Simulation summary

K3ReH6 (Fm-3m)
functional: DFT-r2SCAN
E_f: -0.14 eV per atom

La2MnCo6 (I4_1/amd, #141)
functional: DFT-PBE
net magnetic moment μ: 1.19 μB per atom

Ba2NiUO6 (Fm-3m, #225), transition: Curie
functional: r2SCAN+U fit to orders
Weiss constant from a fit to ordered spin states: 29 K

Ni2Ga3Sb (R-3m, #166)
functional: DFT-r2SCAN
volume: 17.3 Å³/atom

KCuThS3 (Cmcm, #63)
functional: HSEsol
E_f: -1.66 eV per atom

HfGeS3 (Pnma)
functional: r2SCAN+rVV10
D_calc: 5.02 g/cm3
formation energy ΔE_cp relative to the most competing phases: 5 meV per atom
atomization energy per atom: 5.19 eV per atom

Th2Fe12Co3Ga2 (R-3m, #166)
functional: DFT-r2SCAN
max. atomic moment: 2.82 μ_B
net magnetization: 1.49 T
spin polarization ratio at the Fermi energy (absolute value): 49 %
E(lowest non-FM order) − E(FM): 129 meV per magnetic atom

Ta6OsC3 (P6_3/mmc, #194)
functional: DFT-PBE
volume: 14.0 Å³/atom

GdRhBi (F-43m, #216)
functional: DFT-r2SCAN
E_f: -0.80 eV per atom

CaThI4 (P3m1)
functional: r2SCAN+rVV10
volume: 38.0 Å³/atom

potassium tetrafluoroborate (KBF4) (R3m, #160)
functional: DFT-PBE
E_f: -3.00 eV per atom
lab value: KBF4 (Pnma): formation enthalpy = -1887 kJ/mol (single crystal, 298 K, reaction calorimetry)

Co2PdCl6 (P-3m1, #164)
functional: r2SCAN+U
remark: the magnetic order is undecided
max. atomic moment: 2.68 μ_B
net magnetization: 0.23 T
E(lowest non-FM order) − E(FM): -1 meV per magnetic atom

SrFe2O4 (Cm, #8)
functional: DFT-r2SCAN
D_calc: 4.34 g/cm3
formation energy ΔE_cp relative to the most competing phases: 18 meV per atom
atomization energy per atom: 5.36 eV per atom

LaLu3O6 (P2_1/m, #11)
functional: DFT-r2SCAN
net magnetic moment μ: 0.00 μB per atom

Rb2CaPbBr6 (C2/m, #12)
functional: DFT-HSE06
calculated band gap E_g: 4.07 eV

magnesium fluoride (MgF2) (I4/mmm, #139)
functional: DFT-HSE06
calculated E_g (direct): 8.73 eV
D_calc: 1.82 g/cm3
formation energy ΔE_cp relative to the most competing phases: 110 meV per atom
lab value: MgF2 (P42/mnm): band gap = 12.0 eV; MgF2 (sellaite, P42/mnm): density = 3.15 g/cm³ (298 K)

K4CuO2Br2 (Ibam, #72)
functional: DFT-r2SCAN
net magnetic moment μ: 0.00 μB per atom

VWN2 (P63/mmc), no spin
functional: DFT-r2SCAN
D_calc: 11.56 g/cm3
atomization energy per atom: 6.18 eV per atom
total density of states (TDOS) at E_F: 0.63 per eV per atom

NH4H2PSe2 (Cmme)
functional: r2SCAN+D4
net magnetic moment μ: 0.00 μB per atom

Cs2NiI2Br4 (I4/mmm, #139)
functional: DFT-HSE06
calculated E_g (direct): 1.48 eV

CsVBr3 (P6_3/mmc, #194)
functional: DFT-r2SCAN
net magnetic moment μ: 0.00 μB per atom

Tl2FeVS4 (P4_222, #93)
functional: DFT-r2SCAN
D_calc: 5.46 g/cm3
formation energy ΔE_cp relative to the most competing phases: 14 meV per atom
atomization energy per atom: 3.92 eV per atom

EuSb2O4Cl (P4/mmm, #123)
functional: DFT-r2SCAN
net magnetic moment μ: 0.00 μB per atom

Ba7NiIn2 (Imm2)
functional: DFT-r2SCAN
volume: 49.5 Å³/atom

lithium manganese(III) oxide (LiMnO2) (I4_1/a, #88)
functional: DFT-r2SCAN
maximum altermagnetic splitting ΔE_max: 0.38 eV
mean altermagnetic spin-splitting energy ⟨ΔE⟩: 0.129 eV
energy gain of the most stable altermagnetic configuration over the lowest non-altermagnetic one: 7.2 meV per magnetic atom

CsAu3Tl2As2 (R-3m)
functional: r2SCAN+rVV10
D_calc: 9.84 g/cm3
atomization energy per atom: 3.12 eV per atom

CsMgScF6 (Imma, #74)
functional: DFT-r2SCAN
E_f: -3.89 eV per atom

CoMn2F6 (C2/c, #15)
functional: r2SCAN+U
volume: 11.6 Å³/atom

LiMn2TaO6 (P312, #149)
functional: DFT-r2SCAN
max. atomic moment: 4.05 μ_B
net magnetization: 0.22 T
E(lowest non-FM order) − E(FM): -53 meV per magnetic atom

ZrOsSi (P-62m, #189)
functional: DFT-r2SCAN
shear modulus μ: 119 GPa
modulus of elasticity in tension: 304 GPa

Ni5Zr3Te6 (P31m, #157), pH: 7
functional: a Pourbaix diagram (r2SCAN+rVV10, with tabulated energies of ions and oxides)
aqueous decomposition free energy ΔG_pbx at 1.23 V and pH 7: 4.08 eV per atom
fraction of non-O, non-H atoms dissolved or released as gas at pH 7 and 1.23 V: 79 %
PBR based on oxygen-containing solid products (pH 7, 1.23 V): 0.4

Cs3LiPb4 (Pmmn)
functional: DFT-r2SCAN
net magnetic moment μ: 0.00 μB per atom